Calculated properties

Pb7Bi4Se13 in C2/m
functional: optB86b-vdW
formation energy: -0.5 eV atom⁻¹

hexagonal TaSi₂
functional: PBE
formation energy: -0.5 eV atom⁻¹
experiment: formation enthalpy = -27.9 kcal/mol (298 K)

CrF₂ in P2₁/c
functional: SCAN
formation energy: -2.7 eV atom⁻¹
experiment: formation enthalpy = -778 kJ/mol (298 K)

SrO₂ in I4/mmm
functional: PBE
formation energy: -1.9 eV atom⁻¹
experiment: formation enthalpy = -633.4 kJ/mol (298 K)

Au₂Er in I4/mmm
functional: BEEF-vdW, with its ensemble's spread
formation energy: -0.9 eV atom⁻¹

CsB3O5 in P212121
functional: HSE06+D3
formation energy: -2.6 eV atom⁻¹

cubic ZrCaO₃ in Pm3̄m
functional: vdW-DF-cx
formation energy: -3.3 eV atom⁻¹
experiment: ZrCaO3 (Pnma): formation enthalpy = -3.682 eV/atom (powder, 298.15 K, hydrofluoric acid solution calorimetry)

AlB2-type MgB₂ in P6/mmm
functional: PET-OMATPES (a learned potential that was trained on r2SCAN), at its own relaxed structure and not DFT's
formation energy: -0.2 eV atom⁻¹
experiment: formation enthalpy = -51.5 kJ/mol (calorimetry)

Th₃Si₂ in P4/mbm
functional: r2SCAN+rVV10
formation energy: -0.7 eV atom⁻¹
experiment: formation enthalpy = -279.6 kJ/mol (298 K)

perovskite CoRbF₃
functional: rVV10
formation energy: -2.4 eV atom⁻¹

NdPO4 in P21/c
functional: rVV10
formation energy: -3.1 eV atom⁻¹
experiment: formation enthalpy = -1965 kJ/mol (monazite, powder, 298.15 K, high temperature drop solution calorimetry)

cubic MnKF₃
functional: BLYP
formation energy: -2.7 eV atom⁻¹

wurtzite AlN in P63mc
functional: vdW-DF2
formation energy: -1.6 eV atom⁻¹
experiment: formation enthalpy = -318.4 kJ/mol, or -1.65 eV/atom (wurtzite, 300 K)

L21 VRu₂Si
functional: SCAN
formation energy: -0.7 eV atom⁻¹

tetragonal InTlTe₂ in I4/mcm
functional: rev-vdW-DF2
formation energy: -0.3 eV atom⁻¹

A15 Cr3Ga in Pm-3n
functional: revTPSS
formation energy: -0.1 eV atom⁻¹
experiment: formation enthalpy = -47.2 kJ/mol (powder, 298 K, direct synthesis calorimetry)

erlichmanite (OsS₂)
functional: LDA
formation energy: -0.6 eV atom⁻¹
experiment: formation enthalpy = -145 kJ/mol (cubic, 298 K)

SbSBr in Pnma
functional: LDA
formation energy: -0.5 eV atom⁻¹

Ga₂BaGe₂O₈ in P2₁/c
functional: HSE06
formation energy: -2.1 eV atom⁻¹

perovskite KCoF3 in Pm-3m
functional: PBE0
formation energy: -2.7 eV atom⁻¹

V₂Ba₂Te₂O₁₁ in P2₁/m
functional: optB86b-vdW
formation energy: -2.3 eV atom⁻¹

rutile ZnF₂ in P4₂/mnm
functional: PET-OMat (a learned potential that was trained on PBE), at its own relaxed structure and not DFT's
formation energy: -2.3 eV atom⁻¹
experiment: formation enthalpy = -764.9 kJ/mol (298 K)

CdCu₂SiS₄ in Pmn2₁
functional: MS2
formation energy: -0.5 eV atom⁻¹

K₃B₆O₁₀Cl in R3m
functional: vdW-DF-cx
formation energy: -2.5 eV atom⁻¹

TaTl₃S₄ in I4̄3m
functional: SCAN
formation energy: -0.8 eV atom⁻¹

V₂NaO₄ in C2/c
functional: PBE+D3
formation energy: -2.2 eV atom⁻¹

ZnSO4·7H2O in P212121
functional: vdW-DF-cx
formation energy: -1.1 eV atom⁻¹
experiment: formation enthalpy = -735.6 kcal/mol for ZnSO4(H2O)7 (goslarite, 298 K)

KBO₂ in R3̄c
functional: revTPSS
formation energy: -2.3 eV atom⁻¹
experiment: formation enthalpy = -981.6 kJ/mol (298.15 K)

alpha-KNO3 in Pnma
functional: RPBE
formation energy: -0.9 eV atom⁻¹
experiment: formation enthalpy = -494.63 kJ/mol, or -1.0253 eV/atom (α, orthorhombic, G0_2, 298 K)

malayaite (SnCaSiO₅)
functional: LAK
formation energy: -2.7 eV atom⁻¹

β-FeSe in P4/nmm
functional: PBE0
formation energy: -0.6 eV atom⁻¹
experiment: formation enthalpy = -69 kJ/mol, or -0.358 eV/atom (298 K)

Sr2CuO2Br2 in I4/mmm
functional: revPBE
remark: it relaxed far from the starting structure
formation energy: -1.8 eV atom⁻¹